First-principles data

When bulk TeO2 (α, P41212) is measured, the optical gap is 3.75 eV. With PBEsol, we obtain for a (100) slab of TeO2 (space group P43212) (9.6 Å thick layer) a calculated energy band gap of 2.66 eV.
With PBEsol, we obtain for a (11-20) slab of WSiC2 (space group P63mc) (4.6 Å thick layer) a γ_surf of 2.23 J m-2.
Calculations on Cd2STe (space group Pmn21) with PET-OMAD-S (machine-learned potential) yield a V/N of 29.1 A^3/atom.
With r²SCAN, we obtain for a vanadium-for-Mo substitution (site 4 of 4) in Mo4S5Te3 (space group P3m1) (1/16 substitution) (remark: doubtful: it includes the strain energy of another functional's geometry) an energy of substitution of -0.01 eV.
Calculations on B4PN3 (space group P-43m) with PBEsol (remark: doubtful: it includes the strain energy of another functional's geometry) yield an alloy formation enthalpy from the F-43m parent compounds BN and BP of 487.0 meV per atom.
Calculations on a (001) slab of intermetallic LiAg2 (space group P2/m) (6.9 Å thick layer) with MACE-MPA-0 (machine-learned potential) yield a γ_surf of 0.71 J m-2.
Calculations on a (010) slab of tungsten carbide W6C5 (space group C2/m) (4.6 Å thick layer) with PBEsol yield a vacuum work function of 4.92 eV.
Calculations on the barium niobium oxide BaNbO3 (space group Pm-3m) with LDA yield a calculated energy band gap of 0.00 eV.
Calculations on a (110) slab of rock salt SrS (space group Fm-3m) (8.5 Å thick layer) with PBE yield a γ_surf of 0.79 J m-2.
Calculations on InBP2 (space group P3m1) with MACE-MPA-0 (machine-learned potential) yield a bulk modulus K of 70 GPa.
With PBE, we obtain for a (001) slab of gamma-LiFeO2 (8.4 Å thick layer) (remark: not the ground state) a vacuum work function of 4.39 eV.
With PBE, we obtain for a (100) film of VO2 (about 9 Å thick, with Se for the outermost O) a density of states within about 0.2 eV of the Fermi energy of 0.464 states/eV per atom, a near-EF spin polarization of 72.25 % and a largest local spin magnetic moment μ_spin of 1.422 μ_B.
Calculations on the (100) surface of BaZrGe2 (space group Pmn21) (7.8 Å film) with PBE (remark: doubtful: it includes the strain energy of another functional's geometry) yield a γ_surf of 0.42 J m-2.
With PBEsol, we obtain for a film with its surfaces parallel to the (0001) planes of intermetallic Ni2In3 (ca. 10 Å thick, outermost indium exchanged for gallium) a density of states within about 0.2 eV of the Fermi energy of 0.410 states/eV per atom.
Calculations on a Bi-for-S substitution (site 4 of 6) in WMo3S6Se2 (space group P3m1) (1/18 substitution) with PBE+D3(BJ) yield an a of 3.181 Å, a cell length c of 25.00 Å, an average distance from the dopant site to its 3 nearest neighbors of 2.899 Å and a change in cell volume per atom of 2.117 %.
Calculations on a sheet of SnHgS2 (space group R3m) (1 layer) with rSCAN (remark: doubtful) yield a vacuum work function of 6.01 eV.
With PBEsol, we obtain for a neutral Ti vacancy (next to 3 Hf and 9 Ti) in HfTi2 (space group P-3m1) (24-atom cell) (remark: doubtful: the average over energy may be far from the value at the Fermi level itself, and can even change the other way) a density of states within about 0.4 eV of the Fermi energy of 1.183 states/eV per atom.
Calculations on Sn3SSe5 (space group R3) with PET-OMat-S+D3(BJ) (machine-learned potential) yield a heat of formation of -0.41 eV per atom.
Calculations on a two-dimensional (2D) nanosheet of tin oxide SnO (space group Pmn21) (3-layer stack) with PBE+D3(BJ) yield an average distance from each atom to its closest neighbor of 2.141 Å, a thickness between the outermost atoms of 14.05 Å and a mean interlayer distance of 5.694 Å.
Calculations on the (110) surface of Heusler Ni2MnSn (space group Fm-3m) (8.4 Å film) with PBEsol yield a calculated energy band gap of 0.00 eV.
With LDA, we obtain for neutral antisite P on the Y sublattice (site 3 of 3) in yttrium scandium indium phosphide Y3Sc2InP6 (space group P3m1) (pure-element reservoirs, 48-atom supercell) (remark: doubtful: it includes the strain energy of another functional's geometry) a formation enthalpy of 4.64 eV.
With PBE+D3, we obtain for a neutral missing Sn atom (site 1 of 2) in SnGeSiN4 (space group Pm) (supercell of 28 atoms) (remark: doubtful: the moment doesn't fit the electron count, so bands are partly filled on this k-mesh) a cell spin magnetic moment of 3.044 μ_B and a largest local spin magnetic moment μ_spin of 0.529 μ_B.
Calculations on a neutral Nb interstitial in beta-Nb2N (space group P-31m) (27-atom cell, N-rich) with PBEsol yield a formation enthalpy of 9.79 eV.
When CrPS4 (C2/m) is measured, the ordered moment is 2.8 μB (for Cr, 3 K, neutron powder diffraction). With HSE06, we obtain for CrPS4 (space group C2/m) a largest local spin magnetic moment μ_spin of 3.061 μ_B.